Formula	Symmetry	System	Theory	Mean atomic volume [A^3/atom]	lab value
rhombohedral Tl2SbBi	R3m	-	PET-OMat-S (machine-learned potential)	41	-
monoclinic C8H4Cl2N2	C2/c	under 4 GPa	r²SCAN+D3(BJ)-ATM	10	C8H4Cl2N2 (C2/c) at ambient pressure: volume 12.25 Å³/atom (120 K, diffraction)
orthorhombic Mg3S2Se	Imm2	-	LDA	24	-
Pb3HgTe4	R-3m	-	r²SCAN	33	-
hexagonal CuNaSe	P63/mmc	-	PET-OMAD-S (machine-learned potential)	20	CuNaSe (P4/nmm): volume 19.11 Å³/atom (diffraction)
ε-Ti2N	-	-	OFR2	12	volume 12.37 Å³/atom (diffraction)
orthorhombic InIr2B	Cmcm	+1% uniaxial deformation along [010]	r²SCAN	14	-
orthorhombic NbTa3C4	Fmm2	-	PET-OMat-S (machine-learned potential)	12	-